ordered Ga0.75Al0.25N (R-3m, #166) / PET-OMat-S (machine-learned potential) / average volume per atom: 9.4 Å3/atom
cubic cadmium(II) sulfide (F-43m, #216), +1.5% (110) biaxial strain, out-of-plane dimension fixed / GGA-PBEsol (remark: doubtful) / total (electronic + ionic) dielectric constant: 10.4 [lab value: unstrained CdS (P63mc): static permittivity 8.9 (300 K)]
Ta3Nb4VN8 (Cm, #8), (001)-plane biaxial strain: +1.2% / GGA-PBEsol / density of states N(E) averaged over approximately E_F ± 0.4 eV: 0.134 states/eV per atom / energy relative to the unstrained structure: 6.901 meV atom⁻¹ / mean in-plane stress (negative in compression): 8.665 GPa
Ta2Si4C5Ge (P3m1, #156) / rev-vdW-DF2 / density of states N(E) averaged over approximately E_F ± 0.4 eV: 0.327 states/eV per atom
BaY2Zr (P-6m2, #187) / GGA-PBE / density of states N(E) averaged over approximately E_F ± 0.2 eV: 1.334 states/eV per atom
PbSnS2 (R-3m, #166) / LDA / compression modulus: 64 GPa
AlB3N3P (Pmm2, #25) / PBEsol+D3 / theoretical minimum direct energy gap: 1.488 eV
beta-tridymite silicon dioxide, at 4 gigapascals / rSCAN / theoretical bandgap energy: 6.09 eV [lab value: SiO2 (quartz, P3121) at ambient pressure: band gap 9.0 eV (approximate)]
SnGeO4 (Cmmm), -3% biaxial strain in the (010) plane / GGA-PBE / distance from O to its farthest first-shell neighbor: 2.117 Å / strain perpendicular to the (010) plane: 0.766 %
K2CaC2O6 (R-3m) / LDA+U / harmonic mean of the directional hole effective masses: 2.034 m_0
Sn4Se3S5 (Cm) / PBEsol+D3(BJ)-ATM / formation energy from the elements: -0.50 eV per atom
Mn2OS (P-4m2, #115) / GGA-PBEsol / density: 4.482 g/cm³ / average nearest-neighbor distance: 2.047 Å / lattice parameter a: 3.569 Å / c-axis lattice parameter: 4.593 Å / ⟨d_NN⟩ (S site, 4-fold coordination): 2.339 Å
Pb7S6Se (C2/m, #12) / GGA-PBE / average volume per atom: 27.5 Å3/atom
TaNb2S6, sheet / GGA-PBE / E_vac − E_F: 5.39 eV
Y2GaAl2N5 (R3m) / PET-OMAD-S (machine-learned potential) / formation energy from the elements: -1.12 eV per atom
InGaAlP3 (P3m1), +3% biaxial strain in the (0001) plane / GGA-PBEsol (remark: doubtful) / ⟨ε_∞⟩: 10.66
Mg6CuSn (Amm2, #38), (001)-plane biaxial strain: +1% / GGA-PBE / density of states N(E) averaged over approximately E_F ± 0.2 eV: 0.403 states/eV per atom / mean in-plane stress (negative in compression): 0.665 GPa
AlBNSb (Pmm2, #25) / PBE+D3(BJ) / average volume per atom: 15.6 Å3/atom
Ba2ZrTiO6 (P4/mmm, #123) / GGA-PBEsol / theoretical bandgap energy: 1.84 eV [lab value: Ba2ZrTiO6 (alloy, Pm-3m): band gap 3.3 eV (diffuse reflectance)]
Mg7V (Fm-3m, #225) / GGA-PBE (remark: not the ground state) / density of states N(E) averaged over approximately E_F ± 0.2 eV: 0.740 states/eV per atom / spin polarization ratio near the Fermi energy: 7.59 % / VRH shear modulus G: 14.84 GPa / Hill Young's modulus E_H: 39.65 GPa / elastic modulus C11: 44.01 GPa / elastic modulus C12: 38.51 GPa
AgPAsI (Pmm2) / PBEsol+SOC / theoretical bandgap energy: 0.00 eV
V2W3N5 (P-6m2), +2.4% uniaxial strain along [0001], other dimensions held / GGA-PBE / average nearest-neighbor distance: 2.158 Å / distance from vanadium to the closest atom in its first coordination shell: 2.110 Å / distance from V to its farthest first-shell neighbor: 2.136 Å
ordered Ge0.5Si0.5O2 (I41md, #109), +0.75% axial strain in the [001] direction / GGA-PBEsol / m_e*: 0.34 m_0
ordered Hf0.5Ti0.5O (P321, #150) / LAK / density of states N(E) averaged over approximately E_F ± 0.4 eV: 0.078 states/eV per atom